DFT results

Mg8SSe4Te3 [P3m1] was studied in LDA, where its calculated E_gap equals 1.40 eV.
Within LDA, CdHgZn3S5 [R3m] (-2.25% biaxial strain in the (11-20) plane, other dimensions held) is found to have a m_e* of 0.12 mₑ.
Within PET-OMAD-S+D3(BJ) (machine-learned potential), BiSb3Se3Te3 [R3m] (-2.25% (001) biaxial strain) is found to have a ΔE vs. the undeformed cell of 4.611 meV atom⁻¹ and a direction-averaged in-plane stress σ_ip (positive for tension) of -1.279 GPa.
Within r2SCAN, a sheet of PbSb2Te4 is found to have a CBM depth below vacuum of 4.27 eV.
Within LDA, InAlPAs [R3m] (remark: without LO-TO splitting) is found to have a top zone-centre optical mode of 385 1/cm.
Within PBE, HfCoSi2 [Pmma] is found to have a formation energy per atom of -0.42 eV per atom.
Within PBE+D3(BJ), CuPt-ordered InGaP2 [R3m] (+1.5% biaxial strain in the (0001) plane) is found to have a calculated E_gap of 0.54 eV. When unstrained InGaP2 (CuPt-ordered, R3m) is measured, the band gap is 1.8 eV (298 K, spontaneously ordered sample, approximate value).
GeSi7 [Pmm2] was studied in GFN1-xTB (tight binding), where its harmonic mean of the directional hole effective masses equals 0.284 mₑ.
Within EAM (force field), TiPtAl2 [Fm-3m] is found to have a C11 of 75.47 GPa, a C12 of 107.1 GPa and a C44 of 47.59 GPa.
VNbC2 [R-3m] was studied in MS2, where its electronic density of states near the Fermi level (within about 0.4 eV) equals 0.433 states/eV per atom.
Within HSE06@PBE, Mo4SSeTe6 [Pm] is found to have a calculated smallest direct gap of 1.149 eV.
Within SevenNet-l3i5 (machine-learned potential), Tl3As5O9 [P31m] is found to have a shear modulus (VRH average) of 2.51 GPa, an isotropic Young's modulus in the Voigt–Reuss–Hill (VRH) scheme of 6.23 GPa, a C11 of 5.50 GPa, a C12 of 0.62 GPa, a C13 of 3.10 GPa and a C33 of 19.75 GPa.
TaSiC2 [P3m1] was studied in PBEsol, where its electronic density of states near the Fermi level (within about 0.4 eV) equals 0.287 states/eV per atom.
Within SevenNet-l3i5 (machine-learned potential), In3AlN4 [P3m1] is found to have a shear modulus (VRH average) of 57.74 GPa, an isotropic Young's modulus in the Voigt–Reuss–Hill (VRH) scheme of 152.2 GPa, a C11 of 220.7 GPa, a C12 of 107.2 GPa, a C13 of 86.82 GPa and a C33 of 248.3 GPa.
TiSiC2 [P6_3mc] was studied in AM05, where its mean atomic volume equals 11.7 A^3/atom.
Within PBE, K2TaNbO6 [P4/mmm] (remark: doubtful: it includes the strain energy of another functional's geometry) is found to have a formation energy per atom of -2.60 eV per atom.
NaInB2C2 [P-3m1] was studied in PBEsol, where its formation energy per atom equals 0.22 eV per atom.
Within TPSS, Pt3CoSi4 [P2_1/m] is found to have a mean atomic volume of 14.1 A^3/atom.
Within PBE, CFTS [Fmm2] (remark: doubtful: it includes the strain energy of another functional's geometry) is found to have a formation energy per atom of -0.33 eV per atom. In experiments on Cu2FeSnS4 (I-42m), the formation enthalpy is -417.3 kJ/mol (298.15 K, calorimetry of reaction from binary sulfides).
α-quartz-type carbon dioxide (at 10 GPa) was studied in SevenNet-l3i5+D3(BJ) (machine-learned potential), where its mean atomic volume equals 7.1 A^3/atom. As measured, CO2 (Pa-3) at ambient pressure has a volume of 14.82 Å³/atom (150 K, diffraction).
Within PBE+D3(BJ), H2CdO2 [P-3m1] (-1.5% strain along the [0001] axis, no transverse cell relaxation) is found to have a ΔE vs. the undeformed cell of 0.652 meV atom⁻¹ and a tension-positive uniaxial stress of -0.889 GPa.
CuMnV2O6 [R3] was studied in r2SCAN, where its net magnetic moment μ equals 0.60 μ_B/atom.
copper gallium oxide [P3m1] was studied in PBEsol, where its electronic density of states near the Fermi level (within about 0.2 eV) equals 0.412 states/eV per atom, its ⟨v_F⟩ equals 1.352 10⁵ m/s, its spin polarisation in the vicinity of the Fermi level equals -15.71 % and its largest atomic spin magnetic moment equals 0.090 Bohr magnetons.
CoNi2Cu2 [I4/mmm] was studied in MACE-MPA-0 (machine-learned potential), where its min. optical phonon freq. at Γ (imag. as negative) equals 108.3 1/cm.
Within PBE, W3MoO12 [R-3] is found to have a mean atomic volume of 14.0 A^3/atom.
Within LDA, PbSrZr2O6 [Fm-3m] is found to have a m_e* of 0.36 mₑ.
sellaite (magnesium fluoride) ((001) in-plane biaxial strain of -3.6%, no out-of-plane cell relaxation) was studied in GW (G0W0 from PBE), where its calculated E_gap equals 11.91 eV. Experiment gives unstrained MgF2 (P42/mnm) a band gap of 12.4 eV (reflectance).
Within r2SCAN, Ti6CN5 [C2/m] (+0.75% biaxial strain in the (100) plane) is found to have an electronic density of states near the Fermi level (within about 0.4 eV) of 0.356 states/eV per atom, a ΔE vs. the undeformed cell of 1.856 meV atom⁻¹ and a direction-averaged in-plane stress σ_ip (positive for tension) of 4.397 GPa.
ScInO3 [R3c] was studied in r²SCAN+rVV10 (remark: doubtful: it includes the strain energy of another functional's geometry), where its formation energy per atom equals -2.90 eV per atom.
In2GaAl2Sb5 [Cm] was studied in PET-OMAD-S (machine-learned potential), where its shear modulus (VRH average) equals 23.51 GPa and its isotropic Young's modulus in the Voigt–Reuss–Hill (VRH) scheme equals 60.22 GPa.
GaN [P63/mmc] was studied in r2SCAN (remark: doubtful: it includes the strain energy of another functional's geometry), where its energy relative to wurtzite equals 613.2 meV atom⁻¹.
CsRbSiBrI5 [Imm2] (+0.8% (001) biaxial strain) was studied in PBEsol, where its ΔE vs. the undeformed cell equals 0.184 meV atom⁻¹ and its direction-averaged in-plane stress σ_ip (positive for tension) equals 0.115 GPa.